Simulation summary

Within DFT-r2SCAN, tetragonal Pt<sub>2</sub>Ni<sub>9</sub>Ge in P4/mmm is found to have a volume of 12 Å³/atom.
tetragonal RuNi<sub>2</sub>Pt<sub>2</sub>Pd in P4/mmm was studied in PET-OMat-S (machine-learned potential), where its volume equals 14 Å³/atom.
tetragonal Hf<sub>3</sub>Mn<sub>2</sub>Ag in P4/mmm (under 10 GPa pressure) was studied in OFR2, where its volume equals 16 Å³/atom.
Within DFT-PBEsol, rhombohedral CdAlSbS in R3m is found to have a volume of 27 Å³/atom.
rhombohedral Hf<sub>4</sub>AuCu<sub>2</sub>Ga in R-3m was studied in r2SCAN+SOC, where its volume equals 18 Å³/atom.
Within DFT-PBEsol, orthorhombic Zr<sub>2</sub>CdN in Cmcm is found to have a volume of 17 Å³/atom.
Within vdW-DF3-opt2, Ag6CdGa in P4/mmm is found to have a volume of 17 Å³/atom.
TiCu2Ga5 in I4/mmm was studied in DFT-PBEsol, where its volume equals 14 Å³/atom.
Within SevenNet-l3i5 (machine-learned potential), cubic Pd<sub>3</sub>In in Pm-3m (-0.8% [111] uniaxial strain) is found to have a volume of 17 Å³/atom.
Within DFT-r2SCAN, monoclinic Ca<sub>2</sub>CoNi<sub>3</sub> in C2/m (+1.2% [010] uniaxial strain) is found to have a volume of 15 Å³/atom.
monoclinic Al<sub>5</sub>BP<sub>6</sub> in C2/m was studied in TM, where its volume equals 15 Å³/atom.
Within DFT-r2SCAN, ZrIrNiSn in R3m (-2.4% uniaxial strain along [11-20]) is found to have a volume of 17 Å³/atom.
TaAu5 in P4/mmm (-0.75% uniaxial strain along [100]) was studied in DFT-r2SCAN, where its volume equals 17 Å³/atom.
tetragonal Na<sub>2</sub>CaSiSe<sub>4</sub> in I-42m was studied in DFT-HSE06, where its volume equals 27 Å³/atom.
As measured, unstrained C6Cl4O2 (P21/c) has a volume of 16.71 Å³/atom (123 K, diffraction). chloranil (C<sub>6</sub>Cl<sub>4</sub>O<sub>2</sub>) (-0.75% isotropic strain within the (001) plane) was studied in HSE06+D3, where its volume equals 18 Å³/atom.
orthorhombic Zr<sub>3</sub>NiO in Cmcm (+1.5% isotropic strain within the (010) plane) was studied in DFT-PBEsol, where its volume equals 16 Å³/atom.
Within DFT-PBEsol, hexagonal RbPbP in P6<sub>3</sub>mc is found to have a volume of 33 Å³/atom.
Within DFT-HSE06, trigonal Mn<sub>2</sub>Fe<sub>3</sub>In<sub>4</sub> in P-3m1 (under 12 GPa pressure) is found to have a volume of 16 Å³/atom.
trigonal ordered Pb<sub>2</sub>SnS<sub>0.5</sub>Te<sub>2.5</sub> in P3m1 was studied in MACE-MPA-0 (machine-learned potential), where its volume equals 33 Å³/atom.
Within PET-OMat-S (machine-learned potential), rhombohedral magnesium cyanamide in R-3m is found to have a volume of 11 Å³/atom.
tetragonal ordered Al<sub>0.5</sub>Ga<sub>0.5</sub>Te in P4/nmm (-0.5% isotropic strain within the (001) plane) was studied in DFT-HSE06, where its volume equals 25 Å³/atom.
Measurements on unstrained C (Fd-3m) find a volume of 5.67 Å³/atom (303 K, diffraction). rhombohedral carbon in R-3m (+1% [0001] uniaxial strain) was studied in rVV10, where its volume equals 9 Å³/atom.
As measured, unstrained CuZn (Pm-3m) has a volume of 12.77 Å³/atom (diffraction). β-brass (CuZn) in Pm-3m (+1.5% isotropic strain within the (111) plane) was studied in WC, where its volume equals 13 Å³/atom.
As measured, AlAs (F-43m) has a volume of 22.67 Å³/atom (diffraction). Within DFT-PBEsol, B8 aluminum arsenide is found to have a volume of 18 Å³/atom.
Within MACE-MPA-0 (machine-learned potential), orthorhombic Fe<sub>5</sub>Zn in Cmmm is found to have a volume of 12 Å³/atom.
Experimentally, C14H12Br4 (P-1) at ambient pressure has a volume of 12.28 Å³/atom (100 K, diffraction). Within HSE06+D3, C14H12Br4 in P-1 (at 0.5 GPa) is found to have a volume of 12 Å³/atom.
Measurements on BaBiBS4 (C2/m) find a volume of 24.76 Å³/atom (293 K, diffraction). Within PET-MAD-S 1.6+D3(BJ) (machine-learned potential), monoclinic BaBiBS<sub>4</sub> in C2/m is found to have a volume of 25 Å³/atom.
Within DFT-PBEsol, Ba2SnP2 in Immm is found to have a volume of 28 Å³/atom.
Within PET-OMat-S (machine-learned potential), monoclinic TiNb<sub>3</sub>Co<sub>2</sub>Si<sub>4</sub> in C2 is found to have a volume of 14 Å³/atom.
tetragonal ZrAu<sub>4</sub> in I4/m (+1% isotropic strain within the (001) plane) was studied in MACE-MPA-0 (machine-learned potential), where its volume equals 18 Å³/atom.
trigonal AuPbBi in P3m1 was studied in MACE-MPA-0 (machine-learned potential), where its volume equals 31 Å³/atom.
tetragonal Au<sub>4</sub>MnS<sub>4</sub> in I-42m was studied in r2SCAN+rVV10, where its volume equals 21 Å³/atom.